Simulation summary

BaCrS3 (space group P63/mmc), (10-10) surface, 5.7 Å film by HSE06 -> largest local spin magnetic moment μ_spin 2.422 μB
orthorhombic InNi5 (100) (space group Cmmm), 3.6-Å-thick slab by AM05 -> electron work function 4.44 eV
tetragonal Ti2SiAs3 (space group P-4m2), neutral Si vacancy defect (Vac_{Si}), 24 atoms per supercell by HSE06 -> D(E) averaged from about 0.4 eV below to about 0.4 eV above EF 0.266 states/eV per atom
trigonal V3Ta2TiC3 (space group P3m1), N substituting for C (N_{C}) (site 2 of 3), N doping level: 16.7% by LDA -> D(E) averaged from about 0.4 eV below to about 0.4 eV above EF 0.622 states/eV per atom
monoclinic Pt2IrS6 (space group C2/m), two-dimensional (2D) nanosheet, 1-layer by rVV10 -> D(E) averaged from about 0.2 eV below to about 0.2 eV above EF 0.733 states/eV per atom
Sr2Pd2Zn3 (space group C2/m), (110) surface, 11.4 Å film by MACE-MPA-0 (machine-learned potential) -> surface energy 0.83 J m⁻²
B2 MnV by r2SCAN -> atomic volume 11.7 Å3/atom; vs expt.: volume 12.19 Å³/atom (diffraction)
monoclinic GaSc6N7 (space group C2/m), S substituting for N (S_{N}) (site 4 of 4), 1 out of 21 by HSE06 (remark: doubtful: it includes the strain energy of another functional's geometry) -> ΔE_sub 1.50 eV